Formula	Space group	System	Theory	Remark	Result	lab value
α-Sn	Fd-3m, no. 227	-	GGA-PBEsol	-	density of states N(E) averaged over approximately E<sub>F</sub> ± 0.2 eV 0.054 states/eV per atom	-
ordered InTe<sub>0.5</sub>S<sub>0.5</sub>	Cm, no. 8	-	r²SCAN	doubtful: it includes the strain energy of another functional's geometry	ΔE relative to the Pmn21 configuration -2.517 meV/atom	-
SnSSe	Cm, no. 8	-2.4% biaxial strain parallel to (100)	vdW-DF-C09	-	computed minimum direct band gap 0.784 eV	-
HfPbGeSiO<sub>8</sub>	P-1, no. 2	-	PET-MAD-S 1.6 (machine-learned potential)	-	lowest ω<sub>opt</sub>(Γ) (< 0 if imaginary) 77.01 cm-1	-
Zr<sub>2</sub>TiNiSi<sub>4</sub>	Pm, no. 6	-	GGA-PBE	-	atomic volume 15.6 Å³/atom	-
MnFe2Pt2Ni7	Pmmm	-	MACE-MPA-0 (machine-learned potential)	-	bulk modulus B 208 GPa	-
BiInGa<sub>2</sub>O<sub>6</sub>	P-3m1, no. 164	-	DFT-LDA	-	bulk modulus B 181 GPa	-
B4 MgO	-	-	revPBE	-	atomic volume 12.5 Å³/atom	MgO (Fm-3m): volume = 9.35 Å³/atom (300 K, diffraction)
ordered In<sub>0.5</sub>Al<sub>0.5</sub>Sb	P3m1, no. 156	-	GGA-PBE	-	Θ<sub>D</sub> (elastic) 227.3 K	-
La<sub>2</sub>Cu<sub>9</sub>Mn<sub>3</sub>P<sub>7</sub>	Pm, no. 6	-	GGA-PBE	-	formation energy -0.47 eV/atom	-
Mn<sub>6</sub>AuAlC<sub>2</sub>	P4/mmm, no. 123	-	PET-OMat-S (machine-learned potential)	-	bulk modulus B 149 GPa	-
Na<sub>2</sub>HPO<sub>4</sub>	P2<sub>1</sub>, no. 4	uniaxially strained by -1% along [010]	GGA-PBEsol	-	strain energy per atom 0.304 meV/atom; uniaxial stress (tension positive) -0.644 GPa	-
LaCuS<sub>2</sub>	P2<sub>1</sub>/c, no. 14	uniaxially strained by -2% along [010]	GGA-PBEsol	-	a 6.568 Å; unit-cell parameter b 7.090 Å; c lattice constant 6.867 Å; mass density 5.593 g/cc; avg. NN distance r<sub>NN</sub> 2.443 Å; shortest center-to-vertex distance in the La coordination polyhedron 2.826 Å	LaCuS2 (P21/c): a = 6.619, b = 7.31, c = 6.926 Å (diffraction, on the paper's own axes); unstrained LaCuS2 (monoclinic, P21/c): density = 5.3 g/cm³ (single crystal, X-ray density)
MgZn3S4	P3m1	+3% biaxial strain in the (0001) plane, other dimensions held	GGA-PBEsol	-	computed energy band gap 2.03 eV	Zn0.75Mg0.25S (alloy, P63mc): band gap = 3.95 eV (film, 300 K, optical transmission)
Ga<sub>2</sub>Al<sub>2</sub>GeO<sub>8</sub>	C2/m, no. 12	uniaxially strained by +2.4% along [001], zero transverse strain	GGA-PBE	-	strain energy per atom 5.045 meV/atom; uniaxial stress (tension positive) 6.451 GPa	-
Sn<sub>2</sub>GeTe<sub>3</sub>	P-3m1, no. 164	sheared by +3.6% between the [1-100] and [0001] axes	DFT-LDA	-	computed energy band gap 0.00 eV	-
Nb<sub>3</sub>W<sub>3</sub>C<sub>5</sub>	Cm, no. 8	-0.8% biaxial strain parallel to (001)	SevenNet-l3i5 (machine-learned potential)	-	atomic volume 11.7 Å³/atom	-
ZrTi2Ni9	R-3m	-	GGA-PBE	-	total magnetic moment per atom 0.00 μB/atom	-
ordered Hf<sub>0.5</sub>Zr<sub>0.5</sub>O<sub>2</sub>	P-4m2, no. 115	-	GW (G0W0 from PBE)	-	computed energy band gap 5.90 eV	-
KHg	P-1, no. 2	+3% biaxial strain parallel to (001)	r²SCAN	-	density of states N(E) averaged over approximately E<sub>F</sub> ± 0.2 eV 0.470 states/eV per atom	-
Sc<sub>3</sub>GaH<sub>12</sub>	R-3m, no. 166	-	GGA-PBEsol	-	bulk modulus B 25 GPa	-
Al<sub>4</sub>As<sub>2</sub>NSb	Pm, no. 6	-	PET-OMat-S (machine-learned potential)	-	lowest ω<sub>opt</sub>(Γ) (< 0 if imaginary) 68.84 cm-1	-
ordered Ge<sub>0.5</sub>Si<sub>0.5</sub>O<sub>2</sub>	Cmmm, no. 65	-2% biaxial strain parallel to (100)	GW (G0W0 from PBE)	-	computed minimum direct band gap 6.219 eV	-
TaZrCN	R3m, no. 160	-	GGA-PBE	-	density of states N(E) averaged over approximately E<sub>F</sub> ± 0.2 eV 0.296 states/eV per atom; mean carrier speed at the Fermi energy 7.631 10⁵ m/s	-